Computed values

* Sn2Fe4U(1 0 0) surface (space group P4_2/mnm, #136), 3.5 Å film: DFT (PBEsol) D(E) averaged from about 0.2 eV below to about 0.2 eV above EF 1.142 states/eV per atom, spin polarization near the Fermi level -0.49 %, largest local spin magnetic moment μ_spin 2.546 μB
* Ag2Au2La(1 0 0) surface (space group I4/mmm, #139), 4.0 Å film: WC vacuum work function 3.83 eV
* TiNb5C6(0 1 0) surface (space group C2/m, #12), 14.1 Å film: BEEF-vdW D(E) averaged from about 0.2 eV below to about 0.2 eV above EF 0.382 states/eV per atom
* Sn4AgNi2(0001) surface (space group R-3m, #166), 8.8 Å film: r2SCAN meta-GGA D(E) averaged from about 0.2 eV below to about 0.2 eV above EF 0.689 states/eV per atom
* Zn8S4Se3Te (space group Pmm2, #25), neutral zinc vacancy defect (site 4 of 5), 32-atom cell: r2SCAN meta-GGA mean outward relaxation of the nearest neighbours around the defect -0.098 angstrom, max. displacement of host atoms 0.213 angstrom
* γ-CuTi-type AgTi, tantalum on the titanium site, 1 in 16: rev-vdW-DF2 (remark: doubtful: it includes the strain energy of another functional's geometry) ΔE_sub 0.51 eV
* Fe2TiSi (space group Fm-3m, #225): r2SCAN meta-GGA cell parameter a 5.645 angstrom, mass density 6.930 g/cm^3, mean nearest-neighbour (NN) spacing 2.444 angstrom, shortest interatomic distance d_min 2.444 angstrom; vs lab value: Fe2TiSi (Fm-3m): a = 5.72 Å (film, X-ray diffraction)
* YPdZn (space group P-62m), (10-10) surface, 18.7 Å film: r2SCAN meta-GGA E_surf 1.42 J m⁻²
* AgScTe2(0 0 1) surface (space group P-42_1m, #113), 13.7 Å film: r2SCAN+D3(BJ) computed band gap 1.11 eV
* Ge6S3SeTe2 (space group P1, #1), bismuth on the tellurium site (site 1 of 2), 1 in 4: HSE06 hybrid DFT computed maximum gap around the Fermi energy 0.400 eV, computed HOMO-LUMO energy gap ΔEHL 0.000 eV
* CuIrO4(1 1 0) surface (space group I4_1md, #109), 4.4 Å film: HSE06 hybrid DFT D(E) averaged from about 0.2 eV below to about 0.2 eV above EF 0.433 states/eV per atom
* MgCaS2(0 0 1) surface (space group Cmcm, #63), 13.7 Å film: DFT (PBEsol) computed band gap 3.04 eV
* Ti4Ru3Cu (space group Pmmm), Ta substituting for Ti (next to 4 Cu and 4 Ru), 1 in 16: r2SCAN+SOC D(E) averaged from about 0.4 eV below to about 0.4 eV above EF 0.546 states/eV per atom
* Al4CO4 (space group Cmc21), Ge substituting for O (site 2 of 3), 1 in 16: r2SCAN meta-GGA cell parameter a 5.742 angstrom, b 8.592 angstrom, unit-cell edge length c 9.221 angstrom, mean distance between the dopant and its 3 nearest neighbours 2.471 angstrom, change in cell volume per atom 2.093 %
* PbPdLa (space group P31m, #157), indium on the lead site, 1 in 9: DFT (PBEsol) ΔE_sub -0.17 eV
* NaHF2 (space group Pnnm, #58): BLYP (remark: doubtful: it includes the strain energy of another functional's geometry) E_form -2.28 eV per atom; vs lab value: NaHF2 (R-3m): formation enthalpy -216.6 kcal/mol (298 K)